DFT results

At the r2SCAN meta-GGA level, LiAgInTaTe₄ (space group P222, orthorhombic) shows a DOS near EF (about ±0.2 eV) of 0.347 states/eV per atom.

At the r2SCAN meta-GGA level, CrCu₂ZnN (space group P4/mmm, tetragonal) (-1.5% biaxial strain parallel to (001)) shows a DOS near EF (about ±0.2 eV) of 0.320 states/eV per atom, a spin polarization near the Fermi level of 2.17 % and a maximum local spin moment of 2.767 μB.

At the DFT-LDA level, W₂Mn₄GeSi (space group P4/mmm, tetragonal) shows a DOS near EF (about ±0.2 eV) of 0.470 states/eV per atom.

At the r2SCAN meta-GGA level, Ti3WCN2 (space group Imm2) shows a DOS near EF (about ±0.2 eV) of 0.405 states/eV per atom.

At the optB88-vdW level, Sb₂O₂Se (space group Immm, orthorhombic) (at 2 GPa) shows a DOS near EF (about ±0.2 eV) of 0.074 states/eV per atom.

At the r2SCAN meta-GGA level, cubic BaFeO₃ (space group Pm-3m, cubic) (+2.4% uniaxial deformation along [001], cell otherwise fixed) shows a DOS near EF (about ±0.2 eV) of 0.137 states/eV per atom, a spin polarization near the Fermi level of 70.46 %, a maximum local spin moment of 3.479 μB, an energy relative to the unstrained structure of 4.431 meV atom⁻¹ and a longitudinal stress in uniaxial tension (+) or compression (−) of 5.233 GPa.

According to WC, MoIr3 (space group P63/mmc) (-1.5% biaxial strain in the (0001) plane) (remark: doubtful: the average over energy may be far from the value at the Fermi level itself, and can even change the other way) has a DOS near EF (about ±0.2 eV) of 0.585 states/eV per atom.

As measured, CrB2 (P6/mmm) has an ordered moment of 0.5 μB (hexagonal C32 (AlB2-type), single crystal, for Cr, neutron scattering). According to r²SCAN+rVV10, AlB2-type CrB2 (space group P6/mmm) has a DOS near EF (about ±0.2 eV) of 0.396 states/eV per atom, a mean magnitude of the group velocity on the Fermi surface of 3.192 10⁵ m/s, a spin polarization near the Fermi level of 69.52 % and a maximum local spin moment of 2.158 μB.